Computed values

Calculations on POI3 [Pmn21] with PBEsol+D3(BJ) yield a hole effective mass (harmonic mean over directions) of 1.377 mₑ.
Calculations on AuBaCu2 [R-3m, #166] with r2SCAN+rVV10 yield a DOS near EF (about ±0.2 eV) of 0.493 states/eV per atom and an average Fermi velocity of 5.066 10⁵ m/s.
With r2SCAN+D3(BJ), we obtain for NbS2Se4Ti2 [P3m1, #156] an enthalpy of formation of -1.18 eV per atom.
With r2SCAN, we obtain for MoPd4 [R-3m] an a-axis lattice constant of 2.764 Å, a unit cell dimension c of 33.94 Å, a density of 11.57 g/cc and a mean nearest-neighbour (NN) spacing of 2.741 Å.
Calculations on Ta2MoOs [Fm-3m] (+4.5% biaxial strain in the (111) plane, other dimensions held) with PET-OMat-S (machine-learned potential) yield a ΔE vs. the undeformed cell of 108.1 meV/atom and an average in-plane normal stress (+ tensile, − compressive) of 21.36 GPa.
Calculations on C6Cl2N4S2 [P2_1/c, #14] (under 6 GPa) with DD-RSH-CAM yield a computed direct band gap of 2.430 eV.
With HSE06, we obtain for InPd3Sn2 [P6/mmm, #191] (P6/mmm site ordering, fraction of unlike pairs = 60%) a DOS near EF (about ±0.4 eV) of 0.234 states/eV per atom.
Calculations on Ba6O8Sn [Fm-3m, #225] (ε_biax = +3% in the (001) plane) with HSE06 yield a V/N of 21.5 Å^3/atom.
With PBEsol, we obtain for AuKSe2 [P4/mbm, #127] a V/N of 27.1 Å^3/atom. In experiments on it, the volume is 27.16 Å³/atom (diffraction).
Calculations on CoFe2Ge8Ni [Immm, #71] (+1.6% (010) biaxial strain, out-of-plane dimension fixed) with SevenNet-0 (machine-learned potential) yield a ΔE vs. the undeformed cell of 5.956 meV/atom and an average in-plane normal stress (+ tensile, − compressive) of 3.408 GPa.
With rigid-ion Morse (force field), we obtain for orthorhombic perovskite GeMgO3 (remark: doubtful: it includes the strain energy of another functional's geometry) an energy relative to the P4mm phase of -333.0 meV/atom.
With HSE06, we obtain for BiO6RuSr2 [Fm-3m, #225] a V/N of 14.6 Å^3/atom.
With PBEsol, we obtain for CaHgPH [R-3m] a V/N of 18.2 Å^3/atom.
With LDA, we obtain for NaO3Ru [P2_1/m, #11] a magnetic moment per atom of 0.01 μB/atom.
With r2SCAN+rVV10, we obtain for InY2Zn2 [P4/mbm, #127] a V/N of 22.4 Å^3/atom.
With LAK, we obtain for Pb2Mg2SeTe3 [P-4m2] an effective mass of electrons of 0.83 mₑ.
Calculations on Ag2Al4Cu [R-3m, #166] with MACE-MPA-0 (machine-learned potential) yield an enthalpy of formation of -0.01 eV per atom.
With HSE06, we obtain for BMg3N3 [P4/mmm, #123] a computed bandgap energy of 1.17 eV.
Calculations on Cd2S2SeTeZn2 [Amm2, #38] with mBJ yield a computed direct band gap of 1.921 eV.
Calculations on Br6Rb2U [Fm-3m, #225] (ε_biax = +1.5% in the (001) plane) with r2SCAN (remark: doubtful) yield a DOS near EF (about ±0.2 eV) of 0.935 states/eV per atom and a spin polarization near EF of 100 %.
With PBEsol, we obtain for CCrFe2Sn [P4/mmm, #123] a C13 of 113.1 GPa, a C33 of 482.1 GPa, a C44 of 98.31 GPa, a maximum spin magnetic moment on a single atom of 1.229 μ_B, an orbital magnetic moment of the most magnetic element of 0.009 μ_B and a Poisson's ratio νH in the Hill approximation of 0.261.
With r2SCAN, we obtain for Al3AsInSb3 [Pmm2, #25] (lattice fixed to that of InAl3PSb3) a GH of 31.60 GPa, an E_Hill of 81.32 GPa, a Poisson's ratio νH in the Hill approximation of 0.287, a longitudinal acoustic velocity (polycrystalline average) of 4.757 km s⁻¹ and a transverse wave speed cT in a polycrystalline solid of 2.600 km s⁻¹.
With HSE06, we obtain for a 2D sheet of Br2CoCrS2 a magnetic moment per atom of 0.50 μB/atom.
Calculations on Pb4S4SeZn [P1, #1] with HSE06 yield an enthalpy of formation of -0.56 eV per atom.